Simulation summary

formula	symmetry	case	method	remark	result	experiment
H4NF	P-43m	-	DFT-LDA	-	V/N 5.3 Å^3/atom	H4NF (P63mc): volume 10.17 Å³/atom (diffraction)
HfWCu4	F-43m	-	PET-OMat-S (machine-learned potential)	-	heat of formation 0.13 eV atom⁻¹	-
Ti2V3Ni	#166	-	vdW-DF2	-	V/N 15.0 Å^3/atom	-
WAs2	#12	+2.4% isotropic strain within the (010) plane	DFT-LDA	-	density of electronic states g(E) within roughly 0.2 eV on either side of the Fermi level 0.440 states/eV per atom	-
HfNbPtS6	#156	-	r2SCAN+rVV10	-	density 5.978 g/cm3; mean distance to the closest neighbouring atom 2.469 Å; a-axis length 3.519 Å; unit cell dimension c 17.06 Å; Nb-site bond length averaged over the 6 nearest neighbours 2.505 Å	-
In2AlGa2P4As	Cm	-	r2SCAN meta-GGA	-	CBM effective mass 0.12 m0	-
Co4Ni2AlIn5	#139	-	DFT-LDA	-	V/N 13.7 Å^3/atom	-
K2Cd2SPo2	#12	-	HSE06 hybrid DFT	-	V/N 35.6 Å^3/atom	-
V3CoIr2	#12	-	r2SCAN meta-GGA	-	density of electronic states g(E) within roughly 0.4 eV on either side of the Fermi level 1.073 states/eV per atom; Γ-point frequency of the computational cell's topmost phonon branch 262.8 cm-1	-
LiCuInAlTeS3	#1	-	PET-OMAD-S+D3(BJ) (machine-learned potential)	-	Hill shear modulus 21.00 GPa; VRH Young's modulus 56.08 GPa; Γ-point frequency of the computational cell's topmost phonon branch 434.8 cm-1; mixing energy relative to LiCuInAlTe4 and LiCuInAlS4 in the I-4 structure 20.36 meV atom⁻¹; Poisson's ratio from the Hill-averaged bulk and shear moduli 0.336; isotropic aggregate VP 4.453 km s⁻¹	-
B2ClBr5	#6	-	HSE06+D3	without LO-TO splitting	highest optical phonon frequency at Γ 916 cm-1	-
NiPtPd8Bi2	#12	-	r2SCAN meta-GGA	-	a-axis length 9.342 Å; b lattice parameter 8.553 Å; unit cell dimension c 4.913 Å; density 13.11 g/cm3; mean distance to the closest neighbouring atom 2.785 Å; angle β between the conventional lattice vectors a and c 100.6 degrees	-